First-principles data

SrMgAu2Si2 (P-3m1) was studied in HSEsol, where its K0 equals 84 GPa.

Within r²SCAN, orthorhombic Ti₅Pd (Cmmm) (+3% uniaxial strain along [100]) is found to have an electronic DOS in a window of about ±0.2 eV centered on the Fermi energy of 1.348 states/eV per atom, a strain energy of 4.450 meV atom⁻¹ and a uniaxial stress σ (positive in tension) of 2.263 GPa.

Within LDA, hexagonal-diamond Ge (P63/mmc) (+1% uniaxial strain along [1-100]) is found to have a lowest zone-centre optic mode frequency (negative when imaginary) of 48.73 1/cm.

trigonal Ti₃CuAl₂ (P3m1) was studied in PET-OMAD-S (machine-learned potential), where its lowest zone-centre optic mode frequency (negative when imaginary) equals 62.72 1/cm.

triclinic LiAgSc₂Se₃Te (P1) was studied in vdW-DF-cx, where its conduction-band effective mass equals 1.04 m0.

Within r²SCAN, hexagonal LaZnSi (P-6m2) (+2% biaxial strain in the (0001) plane) is found to have an electronic DOS in a window of about ±0.2 eV centered on the Fermi energy of 0.640 states/eV per atom, a mean Fermi velocity ⟨vF⟩ of 3.539 10⁵ m/s, a strain energy of 10.38 meV atom⁻¹ and a mean in-plane normal stress in the tension-positive convention of 3.577 GPa.

orthorhombic Pt₂CuAl (Pmmm) was studied in LAK, where its heat of formation equals -0.7 eV per atom.

Within HSE06, MgSnBr6 (R-3) (-3% biaxial strain in the (0001) plane) is found to have a calculated band-gap energy of 2.3 eV.

211 MAX phase Ta₂AlC (+1.2% biaxial strain in the (10-10) plane) was studied in SCAN+rVV10, where its electronic DOS in a window of about ±0.2 eV centered on the Fermi energy equals 0.316 states/eV per atom, its strain energy equals 4.995 meV atom⁻¹ and its mean in-plane normal stress in the tension-positive convention equals 4.425 GPa.

Within PET-MAD-S 1.6+D3(BJ) (machine-learned potential), rhombohedral AuCN (R3m) is found to have a lowest zone-centre optic mode frequency (negative when imaginary) of 231.7 1/cm.

tetragonal Ru₂ZnP (P4/mmm) was studied in r²SCAN, where its calculated density equals 9.695 g/cm3, its mean distance to the closest neighbouring atom equals 2.506 angstrom, its lattice constant a equals 2.891 angstrom, its length of lattice vector c equals 6.117 angstrom and its mean distance d_avg of the 14 nearest atoms from the Zn site equals 2.782 angstrom.

Within HSE06, L12 TaCo₃ (-0.75% biaxial strain in the (001) plane) is found to have a mean atomic volume of 11 Å³ per atom. In the lab, unstrained TaCo3 (Pm-3m) shows a volume of 12.36 Å³/atom (diffraction).

Within PBEsol+DMFT, trigonal ordered Mo₀.₅W₀.₅Te₂ (P-3m1) (2 + 2 superlattice) is found to have a calculated band-gap energy of 0.8 eV.

L10 FePt (at 3 GPa) was studied in PBEsol, where its mean atomic volume equals 13 Å³ per atom. In the lab, FePt (P4/mmm) at ambient pressure shows a volume of 13.80 Å³/atom (diffraction).

Within HSE06, hexagonal CdZnSSe (P6₃mc) (on the lattice of MgZnSSe) is found to have a calculated min. direct gap of 2.472 eV. Experimentally, Cd0.5Zn0.5S0.5Se0.5 (wurtzite, P63mc) has a band gap of 2.43 eV (film, 300 K, optical transmission).

Within rVV10, PtSSe (C2/m) (+1.2% biaxial strain in the (100) plane) is found to have a lowest zone-centre optic mode frequency (negative when imaginary) of 92.64 1/cm.

orthorhombic Ti₃Mn (Immm) (at 6 GPa) was studied in PBEsol, where its electronic DOS in a window of about ±0.2 eV centered on the Fermi energy equals 0.956 states/eV per atom and its mean Fermi velocity ⟨vF⟩ equals 2.807 10⁵ m/s.

tetragonal Hf₄ZrN₄ (I4/m) was studied in r²SCAN, where its K0 equals 238 GPa.

Within DD-r2SCANH, tetragonal NaLaSnO₄ (P4/nmm) is found to have a calculated min. direct gap of 5.232 eV.

tetragonal Fr₂NbOF₅ (I4mm) was studied in r²SCAN, where its heat of formation equals -3.2 eV per atom.

NaK2OCl (P4/mbm) was studied in SevenNet-l3i5 (machine-learned potential), where its mean atomic volume equals 25 Å³ per atom.

Within PBEsol, tetragonal BeCuAgGeS₄ (I-4) is found to have a conduction-band effective mass of 0.15 m0.

MgCdZn3O5 (Imm2) was studied in PET-MAD-S 1.6 (machine-learned potential) (remark: without LO-TO splitting), where its ω_max(Γ) equals 599 1/cm.

Within SevenNet-0 (machine-learned potential), InB4P5 (Imm2) is found to have a Debye temperature from elastic wave velocities of 471.8 K.